First-principles data

- RuW2Ta2 (I4/mmm): r2SCAN single-crystal elastic constant C33 439.3 GPa, single-crystal elastic constant C44 112.1 GPa, Poisson's ratio ν_H in the Hill approximation 0.329, longitudinal wave velocity of the polycrystalline aggregate 4.974 km/s, polycrystalline transverse sound velocity 2.511 km/s, θ_D from the mean sound velocity 331.1 K
- Al5NiTi4 (P4/mmm): PBEsol single-crystal elastic constant C33 176.4 GPa, single-crystal elastic constant C44 122.2 GPa, Poisson's ratio ν_H in the Hill approximation 0.255, longitudinal wave velocity of the polycrystalline aggregate 7.282 km/s, polycrystalline transverse sound velocity 4.178 km/s, θ_D from the mean sound velocity 560.8 K
- Ga2IrTi5 (I4/mmm): PBEsol single-crystal elastic constant C33 185.5 GPa, single-crystal elastic constant C44 93.09 GPa, Poisson's ratio ν_H in the Hill approximation 0.304, longitudinal wave velocity of the polycrystalline aggregate 5.584 km/s, polycrystalline transverse sound velocity 2.961 km/s, θ_D from the mean sound velocity 398.3 K
- C5N4 (R3c): r²SCAN+D3(BJ) single-crystal elastic constant C33 33.55 GPa, single-crystal elastic constant C44 7.15 GPa, Poisson's ratio ν_H in the Hill approximation 0.153
- Nb2AlC (P63/mmc), on the lattice of Zr2AlC: PBEsol single-crystal elastic constant C33 140.3 GPa, single-crystal elastic constant C44 79.47 GPa, Poisson's ratio ν_H in the Hill approximation 0.101, longitudinal wave velocity of the polycrystalline aggregate 5.621 km/s, polycrystalline transverse sound velocity 3.745 km/s, θ_D from the mean sound velocity 474.1 K; vs experimental value: unstrained Nb2AlC (211 MAX phase, P63/mmc): longitudinal speed of sound 7165 m/s, or 7.165 km/s, transverse speed of sound 4306 m/s; unstrained Nb2AlC (P63/mmc): Poisson's ratio 0.21, Debye temperature 577 K (polycrystal, from elastic constants, ultrasonic speeds of sound)
- Hf5Se4 (I4/m): r2SCAN single-crystal elastic constant C33 172.4 GPa, single-crystal elastic constant C44 69.50 GPa, Poisson's ratio ν_H in the Hill approximation 0.272, longitudinal wave velocity of the polycrystalline aggregate 3.926 km/s, polycrystalline transverse sound velocity 2.196 km/s, θ_D from the mean sound velocity 263.0 K
- Bi2ZrNb3P2 (P3m1): r2SCAN single-crystal elastic constant C33 176.1 GPa, single-crystal elastic constant C44 95.36 GPa, Poisson's ratio ν_H in the Hill approximation 0.304, longitudinal wave velocity of the polycrystalline aggregate 4.831 km/s, polycrystalline transverse sound velocity 2.566 km/s, θ_D from the mean sound velocity 313.2 K
- AgSrAs (P-6m2): r2SCAN single-crystal elastic constant C33 87.18 GPa, single-crystal elastic constant C44 20.54 GPa, Poisson's ratio ν_H in the Hill approximation 0.267, longitudinal wave velocity of the polycrystalline aggregate 4.013 km/s, polycrystalline transverse sound velocity 2.263 km/s, θ_D from the mean sound velocity 255.2 K; vs experimental value: AgSrAs (P63/mmc): Debye temperature 220 K (single crystal, calorimetric, low-temperature Cp/T fit with T^3 and T^5 terms)